Simulation summary

- VMoGe4 in P21/m: SevenNet-0 (machine-learned potential) V/N 16 A^3/atom
- orthorhombic ZrSi4C5 in Imm2: GFN1-xTB (tight binding) V/N 12 A^3/atom
- Nb5O12 in C2: PBE V/N 17 A^3/atom
- orthorhombic ordered CsSnBr1.5I1.5 in Cmmm, ε_[100] = -1.5%, uniaxial: PBEsol V/N 42 A^3/atom
- quadruple perovskite CaCu3Mn4O12 in Im-3: PBE V/N 10 A^3/atom [experiment: volume = 9.49 Å³/atom (diffraction)]
- orthorhombic MgZn2O3 in Imm2: PBE V/N 12 A^3/atom
- trigonal ordered ZnS0.75Se0.25 in P3m1, ε_[0001] = +1%, uniaxial: PET-MAD-S 1.6 (machine-learned potential) V/N 20 A^3/atom
- hexagonal ordered InSe0.5S0.5 in P-6m2, (0001)-plane biaxial strain: +2%: PET-MAD-S 1.6+D3(BJ) (machine-learned potential) V/N 29 A^3/atom
- monoclinic NiSbS3 in C2/m: rev-vdW-DF2 V/N 19 A^3/atom
- ScAlO3 in R-3, R3 order with 64% unlike pairs: rigid-ion Morse (force field) V/N 10 A^3/atom [experiment: ScAlO3 (Pnma): volume = 9.30 Å³/atom (293 K, diffraction)]
- CsAsF6 in R-3: r²SCAN V/N 17 A^3/atom
- BeY3PS4 in P-43m, -3% biaxial strain in the (001) plane: PW91 V/N 22 A^3/atom
- tetragonal ordered Si2.5Ge1.5C in I-4m2, (001)-plane biaxial strain: +3%: PET-OMAD-S (machine-learned potential) V/N 17 A^3/atom
- LaYTi2O6 in P4/mmm: SevenNet-0 (machine-learned potential) V/N 12 A^3/atom
- orthorhombic ordered Mg0.5Hg0.5F2 in Cmmm, (100)-plane biaxial strain: -1.6%: LDA V/N 13 A^3/atom
- SbCl3 in R-3, at 1 GPa: optB88-vdW V/N 29 A^3/atom